Calculated properties

TiSi in F-43m, #216 by DFT-LDA -> E − E(Pnma) 1551 meV atom⁻¹
Sr2HfTiO6 in P4/mcc by DFT (PBEsol) (remark: doubtful) -> reciprocal of the direction-averaged inverse hole effective mass 2.030 m_e
CaF2 in P42/mnm, #136, at 2.5 GPa by DFT (PBEsol) -> mean atomic volume 15.2 Å³/atom [experimental value: CaF2 (Fm-3m) at ambient pressure: volume = 13.59 Å³/atom (diffraction)]
Ni4LaC in P6/mmm, #191 by DFT (PBE) -> maximum atom-resolved spin moment 0.000 μ_B